Sr3HfTi2O9 in P4/mmm by GGA-PBE -> a-axis lattice constant 4.025 Å, c lattice constant 11.98 Å, density 5.828 g/cc, average nearest-neighbor distance 2.143 Å
Fe3Co10Pt in No. 156 by GGA-PBEsol -> a-axis lattice constant 2.509 Å, c lattice constant 28.34 Å, density 10.24 g/cc, average nearest-neighbor distance 2.447 Å, min. Co–1NN distance 2.409 Å, d_max from Co to its first coordination shell 2.666 Å
molybdenum mononitride (MoN) in No. 194, ε_biax = +2% in the (0001) plane by GGA-PBEsol -> a-axis lattice constant 2.886 Å, c lattice constant 11.18 Å, density 9.060 g/cc, average nearest-neighbor distance 2.161 Å, min. Mo–1NN distance 2.147 Å, d_max from Mo to its first coordination shell 2.202 Å [lab value: unstrained MoN (hexagonal): density = 9.18 g/cm³ (theoretical (full) density)]
W2Se3Te in P3m1, +1% biaxial strain in the (0001) plane by rev-vdW-DF2 -> a-axis lattice constant 3.392 Å, c lattice constant 13.29 Å, density 9.182 g/cc, average nearest-neighbor distance 2.588 Å, min. Te–1NN distance 2.723 Å, d_max from Te to its first coordination shell 2.723 Å
NbWTi2O8 in Cm, +0.5% biaxial strain in the (001) plane by r²SCAN -> a-axis lattice constant 12.58 Å, b-axis lattice constant 3.868 Å, c lattice constant 6.585 Å, density 5.542 g/cc, average nearest-neighbor distance 1.895 Å, min. Ti–1NN distance 1.739 Å
BiRu2AsO6 in No. 146, pressurized to 6 GPa by GGA-PBEsol -> a-axis lattice constant 5.581 Å, c lattice constant 12.29 Å, density 8.745 g/cc, average nearest-neighbor distance 2.040 Å, min. Bi–1NN distance 2.314 Å, d_max from Bi to its first coordination shell 2.449 Å
ZrSnSe4 in No. 10 by PBE+D3(BJ) -> a-axis lattice constant 5.980 Å, b-axis lattice constant 3.770 Å, c lattice constant 6.710 Å, density 5.776 g/cc, average nearest-neighbor distance 2.698 Å, cell angle beta (conventional cell) 92.15 degrees
Zr4TiN5 in No. 12, ε_biax = +3% in the (001) plane by GGA-PBE -> a-axis lattice constant 10.96 Å, b-axis lattice constant 3.300 Å, c lattice constant 7.774 Å, density 6.597 g/cc, average nearest-neighbor distance 2.224 Å, min. Ti–1NN distance 2.214 Å
InGa3Se2S2 in No. 156, pressurized to 1.5 GPa by PBE+D3(BJ) -> a-axis lattice constant 3.715 Å, c lattice constant 15.52 Å, density 4.889 g/cc, average nearest-neighbor distance 2.441 Å, min. In–1NN distance 2.493 Å, d_max from In to its first coordination shell 2.602 Å
MgSnPbBr6 in P312, at 6 GPa by GGA-PBEsol -> a-axis lattice constant 6.775 Å, c lattice constant 6.153 Å, density 5.632 g/cc, average nearest-neighbor distance 2.639 Å, min. Pb–1NN distance 2.899 Å, d_max from Pb to its first coordination shell 2.899 Å
La3TiAl2O9 in No. 123 by GGA-PBE -> a-axis lattice constant 3.865 Å, c lattice constant 11.60 Å, density 6.350 g/cc, average nearest-neighbor distance 2.070 Å, min. La–1NN distance 2.703 Å, d_max from La to its first coordination shell 2.789 Å
AgIn in No. 166 by r²SCAN -> a-axis lattice constant 3.210 Å, c lattice constant 13.94 Å, density 8.916 g/cc, average nearest-neighbor distance 2.972 Å
Nb5Ge3 in I4/mcm, -2% biaxial strain in the (001) plane by r²SCAN -> a-axis lattice constant 6.549 Å, c lattice constant 12.22 Å, density 8.646 g/cc, average nearest-neighbor distance 2.605 Å, min. Nb–1NN distance 2.552 Å, d_max from Nb to its first coordination shell 3.197 Å [lab value: unstrained Nb5Ge3 (W5Si3 type, I4/mcm): a = 10.146, c = 5.136 Å, density = 8.55 g/cm³ (X-ray density)]
monoclinic Li2ZrO3 in C2/c, +1% biaxial strain in the (001) plane by GGA-PBE -> a-axis lattice constant 5.509 Å, b-axis lattice constant 9.166 Å, c lattice constant 5.454 Å, density 4.020 g/cc, average nearest-neighbor distance 2.086 Å, min. Li–1NN distance 2.058 Å [lab value: Li2ZrO3 (C2/c): a = 5.422, b = 9.022, c = 5.419 Å (neutron powder diffraction, on the paper's own axes); unstrained Li2ZrO3 (C2/c): density = 4.15 g/cm³]
Mn3Co3Pt2 in P-4m2 by GGA-PBE -> a-axis lattice constant 3.693 Å, c lattice constant 7.628 Å, density 11.68 g/cc, average nearest-neighbor distance 2.603 Å, min. Co–1NN distance 2.599 Å, d_max from Co to its first coordination shell 2.706 Å
In3AlSb2As2 in C2, -0.8% biaxial strain in the (100) plane by r²SCAN -> a-axis lattice constant 13.91 Å, b-axis lattice constant 6.186 Å, c lattice constant 6.178 Å, density 5.312 g/cc, average nearest-neighbor distance 2.590 Å, min. In–1NN distance 2.649 Å